CrCu₂S₄ (No. 121), at 8 GPa | DFT-LDA | lowest q = 0 optical phonon frequency ν_opt (minus sign if imaginary): 88.19 cm^-1
NaKS (No. 194) | DFT-LDA (remark: doubtful: it relaxed to a cell whose proportions differ from the given one's by over 8%) | lowest q = 0 optical phonon frequency ν_opt (minus sign if imaginary): -50.26 cm^-1
SiB6 (Pm-3m) | GGA-PBEsol | lowest q = 0 optical phonon frequency ν_opt (minus sign if imaginary): -238.4 cm^-1
Li3CuCl4 (R3m) | vdW-DF2 | lowest q = 0 optical phonon frequency ν_opt (minus sign if imaginary): 37.34 cm^-1
NiRh₂Mo₃ (No. 187) | GGA-PBEsol | lowest q = 0 optical phonon frequency ν_opt (minus sign if imaginary): 72.00 cm^-1
SnCd₂Mg (No. 123) | BEEF-vdW | lowest q = 0 optical phonon frequency ν_opt (minus sign if imaginary): 56.08 cm^-1
In₄Au₂Cu (No. 166) | r²SCAN | lowest q = 0 optical phonon frequency ν_opt (minus sign if imaginary): 49.05 cm^-1
LuLaZnSiO₆ (No. 146) | r²SCAN | lowest q = 0 optical phonon frequency ν_opt (minus sign if imaginary): 124.9 cm^-1 | average electronic part of the relative permittivity: 4.267 | n_∞ (orientational average): 2.066 | optical birefringence (extraordinary minus ordinary): -0.053
ZnCu₂SiSe₂Te₂ (No. 42) | PET-OMat-S+D3(BJ) (machine-learned potential) | lowest q = 0 optical phonon frequency ν_opt (minus sign if imaginary): 44.48 cm^-1
A15 IrMo₃, at 2.5 GPa | r²SCAN | lowest q = 0 optical phonon frequency ν_opt (minus sign if imaginary): 87.69 cm^-1
PbCuNi₂ (No. 139) | r²SCAN | lowest q = 0 optical phonon frequency ν_opt (minus sign if imaginary): 114.6 cm^-1
Ni₂HfAs₂ (No. 164) | PET-OMat-S (machine-learned potential) | lowest q = 0 optical phonon frequency ν_opt (minus sign if imaginary): 91.81 cm^-1
GeSi8C (R3m), at 8 GPa | GGA-PBEsol | lowest q = 0 optical phonon frequency ν_opt (minus sign if imaginary): 60.16 cm^-1
Ag2Sb2O7 (C2/m) | r²SCAN | lowest q = 0 optical phonon frequency ν_opt (minus sign if imaginary): 66.10 cm^-1
RbCsH₂S₂ (No. 6) | GGA-PBEsol | lowest q = 0 optical phonon frequency ν_opt (minus sign if imaginary): 16.19 cm^-1 | average electronic part of the relative permittivity: 2.950 | n_∞ (orientational average): 1.718
InZn₂Sr (No. 216) | DFT-LDA | lowest q = 0 optical phonon frequency ν_opt (minus sign if imaginary): 75.11 cm^-1
SiSTe (R-3m), -0.75% biaxial strain in the (0001) plane | HSE06+D3(BJ) | lowest q = 0 optical phonon frequency ν_opt (minus sign if imaginary): 30.31 cm^-1
La3Ga2 (I4/mmm), on the lattice of La3Cd2 | HSEsol | lowest q = 0 optical phonon frequency ν_opt (minus sign if imaginary): 40.98 cm^-1
Cd₂BeO₃ (No. 44), -1.6% (001) biaxial strain | HSE | lowest q = 0 optical phonon frequency ν_opt (minus sign if imaginary): 66.67 cm^-1
akimotoite (MgSiO3) (R-3), +0.75% uniaxial strain along [1-100] | GGA-PBEsol | lowest q = 0 optical phonon frequency ν_opt (minus sign if imaginary): 278.0 cm^-1 | average electronic part of the relative permittivity: 3.210 | n_∞ (orientational average): 1.792 [experiment: unstrained MgSiO3 (Pbca): electronic permittivity = 2.66 (along c, 60 K, polarised infrared reflectance); unstrained MgSiO3 (enstatite): refractive index = 1.65 (approximate average index)]
Ga₂V₂Y (No. 139) | PET-OMat-S (machine-learned potential) | lowest q = 0 optical phonon frequency ν_opt (minus sign if imaginary): 126.8 cm^-1
Li₂CaSrP₂ (No. 164) | GGA-PBEsol | lowest q = 0 optical phonon frequency ν_opt (minus sign if imaginary): 109.5 cm^-1 | average electronic part of the relative permittivity: 8.566 | n_∞ (orientational average): 2.927
Ti₂BN (No. 63) | r²SCAN | lowest q = 0 optical phonon frequency ν_opt (minus sign if imaginary): 181.2 cm^-1
RhNa₂ (No. 225) | r²SCAN | lowest q = 0 optical phonon frequency ν_opt (minus sign if imaginary): 138.8 cm^-1
Pb₄GeS₃Se₂ (No. 107), lattice fixed to that of Pb₄SnS₃Se₂ | r²SCAN | lowest q = 0 optical phonon frequency ν_opt (minus sign if imaginary): -115.7 cm^-1
Al₂ZnAgLa (No. 44) | GGA-PBEsol | lowest q = 0 optical phonon frequency ν_opt (minus sign if imaginary): 71.06 cm^-1 | e-ph coupling constant: 0.372 | conduction-electron mean free path at room temperature: 8.121 nm
Hf2TiS6 (P-3m1), -1% biaxial strain in the (0001) plane | HSE06+D3 | lowest q = 0 optical phonon frequency ν_opt (minus sign if imaginary): 14.71 cm^-1
ZnTe (P6422) | DFT-LDA | lowest q = 0 optical phonon frequency ν_opt (minus sign if imaginary): 35.74 cm^-1
H₅NI₂ (No. 44) | r2SCAN+D3(BJ) | lowest q = 0 optical phonon frequency ν_opt (minus sign if imaginary): 52.81 cm^-1
Pd₂VTa (No. 99) | HSE | lowest q = 0 optical phonon frequency ν_opt (minus sign if imaginary): 128.9 cm^-1
GaCu₃ (No. 139) | HSE12 | lowest q = 0 optical phonon frequency ν_opt (minus sign if imaginary): 134.6 cm^-1
LiB (No. 194) | r²SCAN (remark: doubtful) | lowest q = 0 optical phonon frequency ν_opt (minus sign if imaginary): 101.2 cm^-1